Calculated properties

When monoclinic LaTaO4 in P2_1/c is calculated with r2SCANh, the volume is 13.6 Å³ per atom. When it is measured, the volume is 13.58 Å³/atom (diffraction).
We ran vdW-DF-cx on 3R-GaSe and found that its volume is 24.5 Å³ per atom. As measured, GaSe (P63/mmc) has a volume of 24.13 Å³/atom (diffraction).
When RbMgF3 in Cmcm is calculated with r2SCAN+rVV10, the volume is 14.4 Å³ per atom.
When BaSr6GdMg8O16 in Pm is calculated with DFT-r2SCAN, the volume is 13.9 Å³ per atom.
We ran DFT-r2SCAN on In4S3 in Pnnm and found that its volume is 26.1 Å³ per atom.
We ran DFT-r2SCAN on Li4Sc7Zr10N19 in P3m1 and found that its volume is 11.3 Å³ per atom.
When Nb9Ga4C8 in R-3m is calculated with DFT-r2SCAN, the volume is 13.0 Å³ per atom.
We ran r2SCANh on V3Ni10Si in C2/m and found that its volume is 10.8 Å³ per atom.
When Au2InAl2Sn in P-4m2 is calculated with DFT-r2SCAN, the volume is 21.0 Å³ per atom.
We ran r2SCAN+rVV10 on Nb3F7 in Cmce and found that its volume is 14.3 Å³ per atom.
When KC3ON4H in C2/c (spin-unpolarized) is calculated with DFT-r2SCAN, the volume is 11.7 Å³ per atom.
When Cs2AgLuCl6 in Fm-3m is calculated with r2SCAN+rVV10, the volume is 29.2 Å³ per atom.